PET-OMat-S (machine-learned potential) run on AlBN2 (P3m1, No. 156), at p = 2.5 GPa finished: isotropic average of the lattice thermal conductivity tensor at room temperature = 24.73 W/m·K, 300 K lattice thermal conductivity (LTC) transverse to the c axis = 19.19 W/m·K, c-axis phonon thermal conductivity κ_ph at room temperature = 35.81 W/m·K, Tr(κ_L)/3 at room temperature with zero isotopic mass variance = 24.94 W/m·K
DFT-r2SCAN run on CsK2Nb3O9 (P3m1) finished: isotropic average of the lattice thermal conductivity tensor at room temperature = 4.657 W/m·K, 300 K lattice thermal conductivity (LTC) transverse to the c axis = 5.064 W/m·K, c-axis phonon thermal conductivity κ_ph at room temperature = 3.842 W/m·K, Tr(κ_L)/3 at room temperature with zero isotopic mass variance = 4.666 W/m·K
PET-MAD-S 1.6+D3(BJ) (machine-learned potential) run on 1T-hafnium diselenide finished: isotropic average of the lattice thermal conductivity tensor at room temperature = 5.882 W/m·K, 300 K lattice thermal conductivity (LTC) transverse to the c axis = 8.001 W/m·K, c-axis phonon thermal conductivity κ_ph at room temperature = 1.642 W/m·K, Tr(κ_L)/3 at room temperature with zero isotopic mass variance = 5.934 W/m·K
PET-OMAD-S (machine-learned potential) run on ordered Cd0.5Hg0.5Te (P-4m2, No. 115) finished: isotropic average of the lattice thermal conductivity tensor at room temperature = 1.241 W/m·K, 300 K lattice thermal conductivity (LTC) transverse to the c axis = 1.257 W/m·K, c-axis phonon thermal conductivity κ_ph at room temperature = 1.210 W/m·K, Tr(κ_L)/3 at room temperature with zero isotopic mass variance = 1.245 W/m·K
PET-OMAD-S (machine-learned potential) run on ordered Ge0.25Si0.75 (P-4m2, No. 115), biaxial ε_∥ = -1.5%, (001) plane finished: isotropic average of the lattice thermal conductivity tensor at room temperature = 67.21 W/m·K, 300 K lattice thermal conductivity (LTC) transverse to the c axis = 68.91 W/m·K, c-axis phonon thermal conductivity κ_ph at room temperature = 63.81 W/m·K, Tr(κ_L)/3 at room temperature with zero isotopic mass variance = 74.22 W/m·K; vs measured: Ge0.25Si0.75 (alloy, amorphous): thermal conductivity 0.76 W/(m K) (298 K, cross-plane, sputtered film), thermal conductivity 0.76 W/(m K) (298 K, sputtered film, out-of-plane)
PET-OMAD-S (machine-learned potential) run on InGaZnO4 (R3m) finished: isotropic average of the lattice thermal conductivity tensor at room temperature = 17.32 W/m·K, 300 K lattice thermal conductivity (LTC) transverse to the c axis = 20.77 W/m·K, c-axis phonon thermal conductivity κ_ph at room temperature = 10.43 W/m·K, Tr(κ_L)/3 at room temperature with zero isotopic mass variance = 17.76 W/m·K
PET-OMAD-S+D3(BJ) (machine-learned potential) run on AlBAs2 (P-4m2, No. 115), biaxial ε_∥ = +0.5%, (001) plane finished: isotropic average of the lattice thermal conductivity tensor at room temperature = 75.99 W/m·K, 300 K lattice thermal conductivity (LTC) transverse to the c axis = 83.67 W/m·K, c-axis phonon thermal conductivity κ_ph at room temperature = 60.61 W/m·K, Tr(κ_L)/3 at room temperature with zero isotopic mass variance = 76.98 W/m·K
PET-OMAD-S (machine-learned potential) run on ordered Ga0.5Al0.5As (P2/m, No. 10) finished: isotropic average of the lattice thermal conductivity tensor at room temperature = 16.81 W/m·K, Tr(κ_L)/3 at room temperature with zero isotopic mass variance = 16.97 W/m·K; vs measured: Ga0.5Al0.5As (alloy, F-43m): thermal conductivity 11 W/(m K) (alloy)
PET-OMat-S+D3(BJ) (machine-learned potential) run on ordered Ga0.8Al0.2N (I-4m2, No. 119) finished: isotropic average of the lattice thermal conductivity tensor at room temperature = 111.2 W/m·K, 300 K lattice thermal conductivity (LTC) transverse to the c axis = 128.3 W/m·K, Tr(κ_L)/3 at room temperature with zero isotopic mass variance = 125.5 W/m·K
PET-OMat-S (machine-learned potential) run on Ga2AlSb3 (C222_1, No. 20) finished: isotropic average of the lattice thermal conductivity tensor at room temperature = 26.50 W/m·K, Tr(κ_L)/3 at room temperature with zero isotopic mass variance = 26.90 W/m·K
DFT-PBEsol run on AlSb (F-43m) finished: isotropic average of the lattice thermal conductivity tensor at room temperature = 41.20 W/m·K, Tr(κ_L)/3 at room temperature with zero isotopic mass variance = 42.10 W/m·K; vs measured: thermal conductivity 0.56 W/(cm K), or 56 W/(m K) (zincblende, 300 K)
PET-OMAD-S+D3(BJ) (machine-learned potential) run on GaBAs2 (P-4m2), at 6 GPa finished: isotropic average of the lattice thermal conductivity tensor at room temperature = 59.07 W/m·K, 300 K lattice thermal conductivity (LTC) transverse to the c axis = 65.59 W/m·K, c-axis phonon thermal conductivity κ_ph at room temperature = 46.04 W/m·K, Tr(κ_L)/3 at room temperature with zero isotopic mass variance = 61.34 W/m·K
PET-MAD-S 1.6 (machine-learned potential) run on zinc tin phosphide (P-4m2, No. 115) finished: isotropic average of the lattice thermal conductivity tensor at room temperature = 43.12 W/m·K, 300 K lattice thermal conductivity (LTC) transverse to the c axis = 44.90 W/m·K, c-axis phonon thermal conductivity κ_ph at room temperature = 39.57 W/m·K, Tr(κ_L)/3 at room temperature with zero isotopic mass variance = 51.74 W/m·K; vs measured: ZnSnP2 (I-42d): thermal conductivity 4.2 W/(m K) (polycrystal, 300 K, flash thermal diffusivity)
PET-OMat-S (machine-learned potential) run on GaAl2As3 (P3m1, No. 156), biaxial ε_∥ = +1.6%, (11-20) plane finished: isotropic average of the lattice thermal conductivity tensor at room temperature = 32.09 W/m·K, 300 K lattice thermal conductivity (LTC) transverse to the c axis = 35.61 W/m·K, c-axis phonon thermal conductivity κ_ph at room temperature = 25.05 W/m·K, Tr(κ_L)/3 at room temperature with zero isotopic mass variance = 32.45 W/m·K
PET-OMat-S (machine-learned potential) run on CsLi2Sb (Pmmn) (remark: doubtful) finished: isotropic average of the lattice thermal conductivity tensor at room temperature = 0.635 W/m·K, Tr(κ_L)/3 at room temperature with zero isotopic mass variance = 0.646 W/m·K
PET-OMAD-S+D3(BJ) (machine-learned potential) run on Al3PAs2 (P6_3mc, No. 186), uniaxial [1-100] strain of -3% finished: isotropic average of the lattice thermal conductivity tensor at room temperature = 33.52 W/m·K, 300 K lattice thermal conductivity (LTC) transverse to the c axis = 36.54 W/m·K, c-axis phonon thermal conductivity κ_ph at room temperature = 27.49 W/m·K, Tr(κ_L)/3 at room temperature with zero isotopic mass variance = 33.52 W/m·K